Q: What does GGA-PBEsol give for MnAs [P63/mmc]?
A: The volume per atom is 14.8 Å³ per atom.
In experiments on MnAs (Pnma), the volume is 16.73 Å³/atom (diffraction).

Task: estimate the GGA-PBEsol result for AgF3Li2 [P-3m1].
Answer: volume per atom 9.9 Å³ per atom

Task: estimate the r²SCAN result for SnGe3Si2N8 [Pm] (+3.6% biaxial strain in the (001) plane).
Answer: volume per atom 12.8 Å³ per atom

Task: estimate the GGA-PBEsol result for Al3Ga4N4P3 [Cm].
Answer: volume per atom 14.3 Å³ per atom

Task: estimate the GGA-PBEsol result for C6PbSi5 [P3m1].
Answer: volume per atom 11.5 Å³ per atom

Task: estimate the GGA-PBEsol result for Al2Ga4N3P3 [P3m1].
Answer: volume per atom 15.3 Å³ per atom

Q: What does PET-MAD-S 1.6 (machine-learned potential) give for CGeSi6 [Cm] (under biaxial strain of -3.6% in the (100) plane)?
A: The volume per atom is 17.1 Å³ per atom.

Q: What does GGA-PBE give for potassium fluoride (KF) [Fm-3m]?
A: The volume per atom is 19.9 Å³ per atom.
In experiments on KF (Fm-3m), the volume is 19.11 Å³/atom (diffraction).

Task: estimate the PET-MAD-S 1.6+D3(BJ) (machine-learned potential) result for ordered Hf0.5Zr0.5S2 [P-3m1].
Answer: volume per atom 22.5 Å³ per atom

Task: estimate the GGA-PBEsol result for PtSn4 [Ccce].
Answer: volume per atom 23.3 Å³ per atom
As measured, it has a volume of 23.39 Å³/atom (diffraction).

Task: estimate the GGA-PBEsol result for TaW5CN5 [P3m1].
Answer: volume per atom 10.5 Å³ per atom

Task: estimate the PET-MAD-S 1.6 (machine-learned potential) result for zinc-blende gallium(III) arsenide [F-43m].
Answer: volume per atom 22.8 Å³ per atom
As measured, it has a volume of 22.59 Å³/atom (diffraction).